First-principles data

* tetragonal Cr8Co (I4/mmm): GGA-PBEsol DOS near EF (about ±0.2 eV) 1.003 states/eV per atom, spin polarisation near the Fermi level 13.50 %, largest local magnetic moment (spin contribution) 1.257 μB
* cubic LaPd4Ag (F-43m): HSE lowest zone-center optical phonon frequency (negative if imaginary) 56.09 cm⁻¹
* Hf8Cr (I4/mmm): HSE (remark: doubtful: it includes the strain energy of another functional's geometry) formation energy from the elements 0.39 eV/atom
* orthorhombic Hf3NiO (Cmcm): PET-OMAD-S (machine-learned potential) polycrystalline shear modulus in the Voigt-Reuss-Hill approximation 75.23 GPa, VRH Young's modulus 195.2 GPa, polycrystalline Poisson's ratio ν (Hill average) 0.297, vL (polycrystal) 4.413 km/s, speed of sound (shear waves, polycrystal) 2.371 km/s, Debye temperature (elastic) 318.6 K
* orthorhombic InGaAs2 (Imma): PET-OMat-S (machine-learned potential) energy difference ΔE with respect to the P4/mmm ordered configuration -15.61 meV per atom
* monoclinic Lu2NbVO8 (C2), at 4.5 GPa: GGA-PBEsol longest center-to-vertex distance in the Lu coordination polyhedron 2.384 Å, volumetric change -2.837 %
* tetragonal Cu2GaAsSe4 (I-4): GGA-PBEsol CBM effective mass 0.49 m_e
* triclinic CuV2O6 (P-1), +2% uniaxial strain along [001]: GGA-PBEsol V/N 12.9 Å³/atom
* hexagonal MnCo3 (P63/mmc), +2% biaxial strain in the (0001) plane: MACE-MPA-0 (machine-learned potential) V/N 11.5 Å³/atom
* tetragonal Hf6RuRh (I4/mmm): BLYP formation energy from the elements -0.41 eV/atom
* monoclinic Cu4HfZrSe6 (Pm), +1.6% uniaxial strain along [010], other dimensions held: HSE06+D3(BJ) calculated minimum direct energy gap 1.275 eV
* LaHfNO2 (Pmma), at 5 GPa: r²SCAN direction-averaged hole mass mh (harmonic mean) 0.627 m_e
* PdNi8CuSn2 (P3m1): HISS DOS near EF (about ±0.4 eV) 0.530 states/eV per atom
* tetragonal La5BiSe4 (I4/m): SG4 V/N 28.7 Å³/atom
* tetragonal SrHgIn3 (I4mm), on the lattice of SrCuIn3: HSE DOS near EF (about ±0.2 eV) 0.221 states/eV per atom
* tetragonal MnFe3Co3Pt (P4mm): HSE (remark: not the ground state; doubtful: it relaxed to a cell whose proportions differ from the given one's by over 8%) magnetization M 2.48 μB/atom
* CoNi3 (P-6m2), +1.5% biaxial strain in the (0001) plane: r²SCAN+rVV10 DOS near EF (about ±0.2 eV) 1.206 states/eV per atom, mean Fermi velocity ⟨vF⟩ 2.902 10⁵ m/s, spin polarisation near the Fermi level -76.38 %, largest local magnetic moment (spin contribution) 2.000 μB, E_strained − E_unstrained 7.160 meV per atom, mean in-plane normal stress in the tension-positive convention 6.822 GPa; vs measured: unstrained CoNi3 (Fm-3m): ordered moment = 1.9 μB (for Co, neutron diffraction)
* Nb2Ti2BiSb (I4mm): HSE V/N 20.4 Å³/atom
* Cu4Si (I4/m), +1% uniaxial strain along [110]: HSE DOS near EF (about ±0.2 eV) 0.179 states/eV per atom
* rhombohedral BaMgF2 (R-3m): MS2 DOS near EF (about ±0.2 eV) 0.098 states/eV per atom
* Ir3Ge7-type Mo3Sb7, -2% uniaxial strain along [001]: r²SCAN crystal density 8.569 g cm⁻³, mean distance to the closest neighbouring atom 2.804 Å, distance from molybdenum to the closest atom in its first coordination shell 2.791 Å, longest center-to-vertex distance in the Mo coordination polyhedron 3.070 Å, mean lateral strain ε_lat 0.647 %
* α-cristobalite SiO2 (P41212): non-SCC DFTB (tight binding) V/N 13.5 Å³/atom; vs measured: volume = 14.27 Å³/atom (diffraction)
* tetragonal Mn5Pt4Au (P4/mmm), spins ferromagnetic: r²SCAN formation energy from the elements -0.60 eV/atom
* rhombohedral V2Ru3Ir3 (R-3m): HSE12s (remark: doubtful: the k-mesh, or the interpolation on it, may be too coarse) DOS near EF (about ±0.2 eV) 0.675 states/eV per atom
* TaMo (C2/m): r²SCAN+SOC DOS near EF (about ±0.2 eV) 0.606 states/eV per atom
* orthorhombic SnZn3S2Se2 (Cmm2): GGA-PBEsol (remark: doubtful) speed of sound (shear waves, polycrystal) 1.917 km/s, Debye temperature (elastic) 226.6 K
* HfPo (P63/mmc): r²SCAN+rVV10 DOS near EF (about ±0.2 eV) 0.302 states/eV per atom, mean Fermi velocity ⟨vF⟩ 2.403 10⁵ m/s
* trigonal Sn4GeSi3 (P3m1), at 1 GPa: r²SCAN V/N 26.9 Å³/atom
* rhombohedral RaSnCl6 (R-3): r²SCAN direction-averaged hole mass mh (harmonic mean) 2.023 m_e, polycrystalline shear modulus in the Voigt-Reuss-Hill approximation 12.13 GPa, VRH Young's modulus 31.08 GPa, C11 31.67 GPa, C12 13.70 GPa
* orthorhombic KNa4I5 (Immm): GGA-PBEsol static dielectric constant 7.7
* Zr2IrRh3 (R-3m): HSE (remark: doubtful: it includes the strain energy of another functional's geometry) formation energy from the elements -0.75 eV/atom
* trigonal NiAu2InBi (P3m1): GGA-PBEsol calculated bandgap energy 0.00 eV